Simulation summary

macedonite (TiPbO3), ε_[001] = +0.5%, uniaxial / PET-MAD-S 1.6 (machine-learned potential) / volume 13 Å³/atom; vs experimental value: unstrained TiPbO3 (P4mm): volume = 12.63 Å³/atom (diffraction)
thortveitite (Sc2Si2O7) (#12), biaxial ε_∥ = -1%, (001) plane / PET-OMat-S+D3(BJ) (machine-learned potential) / energy relative to the unstrained cell 1.651 meV/atom / mean in-plane stress, positive in tension -2.298 GPa